Simulation summary

| crystal | space group | case | functional | remark | result | measured |
|---|---|---|---|---|---|---|
| In2CO | P3m1, #156 | - | DFT-LDA | doubtful: it includes the strain energy of another functional's geometry | enthalpy of formation -0.10 eV atom⁻¹ | - |
| W2Mo3 | C2/m | +2% uniaxial strain along [001] | DFT (PBE) | - | average volume per atom 16.0 Å3/atom | - |
| TiMoS4 | P-6m2, #187 | -3% biaxial strain in the (0001) plane | PBE+D3(BJ) | doubtful | DOS within ~0.2 eV of EF 0.163 states/eV per atom | - |
| Ca2SbTaO6 | I4/m, #87 | at 6 GPa | r2SCAN+D3(BJ) | - | electron effective mass 0.58 m0 | - |
| AlCl3 | C2/m | - | PBE+D3(BJ) | - | lowest optical phonon frequency at Γ (imaginary shown as negative) 114.2 1/cm; relative permittivity εr (electronic contribution, averaged over directions) 3.114 | - |
| VSnS4 | Cmmm, #65 | at 1 GPa | DFT (PBEsol) | - | total magnetic moment per atom 0.17 μB/atom | - |
| MoNbSe4 | P-6m2, #187 | - | PBE+D3(BJ) | - | average volume per atom 20.4 Å3/atom | - |
| Al2SeS | - | 2D form, on the lattice of Ga2SeS | DFT (PBEsol) | - | calculated lowest direct band-gap energy E_dir 2.580 eV | - |
| anti-Ruddlesden–Popper Ca4As2O | - | - | DFT (PBEsol) | without LO-TO splitting | highest optical phonon frequency at Γ 426 1/cm | - |
| SrCaNCl | R3m | +3.6% biaxial strain in the (0001) plane, other dimensions held | DFT (PBEsol) | - | strain energy per atom 23.34 meV per atom; half-trace of the in-plane stress tensor (compression negative) 4.706 GPa | - |
| WSSe | - | 2D form | rSCAN | doubtful | CBM depth below vacuum 4.09 eV | - |
| TbIrSi2 | Immm, #71 | -3% uniaxial strain along [100], other dimensions held | DFT (PBE) | doubtful: the cells may be in different spin or electronic states, so their differences needn't come from the stated change | total magnetic moment per atom 1.49 μB/atom | - |
| In2AlPAs2 | Imm2 | +3% shear strain between [010] and [001] | rev-vdW-DF2 | doubtful: the gap is so narrow that the bands may be inverted | electron effective mass 0.03 m0 | - |
| Al2O3 | R-3, #148 | +1% uniaxial strain along [0001] | DFT (PBEsol) | - | electron effective mass 0.39 m0 | - |
| Ag3PS4 | Pmn21, #31 | +2.4% biaxial strain in the (001) plane | r2SCAN meta-GGA | - | lattice parameter a 7.800 Å; unit-cell parameter b 7.100 Å; length of lattice vector c 6.285 Å; ρ 4.607 g/cm3; average nearest-neighbor distance 2.242 Å; shortest P–X distance (X in the first shell) 2.046 Å | Ag3PS4 (Pmn21): a = 7.647, b = 6.858, c = 6.506 Å (diffraction, on the paper's own axes) |
| WMo | Cmmm, #65 | +2% biaxial strain in the (010) plane, other dimensions held | PET-OMat-S (machine-learned potential) | - | lowest optical phonon frequency at Γ (imaginary shown as negative) 118.2 1/cm | - |
| Fe2Co3Ni3 | P4mm, #99 | - | PET-OMat-S (machine-learned potential) | - | enthalpy of formation -0.04 eV atom⁻¹ | - |
| TaPI | P-6m2, #187 | P-6m2 order with 35% unlike pairs | PET-MAD-S 1.6 (machine-learned potential) | doubtful: it includes the strain energy of another functional's geometry | energy difference ΔE with respect to the P-6m2 arrangement having 30% dissimilar-atom pairs -102.2 meV per atom | - |
| PbCuTe2 | P4/mmm, #123 | - | PW91 | doubtful | average Fermi velocity 5.086 10⁵ m/s | - |
| WC-type NbN | P-6m2, #187 | +1% uniaxial strain along [0001], other dimensions held | DFT-LDA | - | average nearest-neighbor distance 2.213 Å; shortest Nb–X distance (X in the first shell) 2.213 Å; maximum first-shell bond length around niobium 2.213 Å | - |
| Ba2TiPbO6 | Amm2, #38 | +0.75% biaxial strain in the (001) plane | r2SCAN meta-GGA | - | calculated lowest direct band-gap energy E_dir 1.388 eV | - |
| Ge7Sn | Pmn21, #31 | - | GFN1-xTB (tight binding) | - | incompressibility 68 GPa | - |
| Hg2STe | R3m, #160 | - | DFT-LDA | - | incompressibility 53 GPa | - |
| half-Heusler MgCuSb | F-43m | -0.75% biaxial strain in the (001) plane | PET-MAD-S 1.6 (machine-learned potential) | - | average volume per atom 19.5 Å3/atom | unstrained MgCuSb (F-43m): volume 19.55 Å³/atom (diffraction) |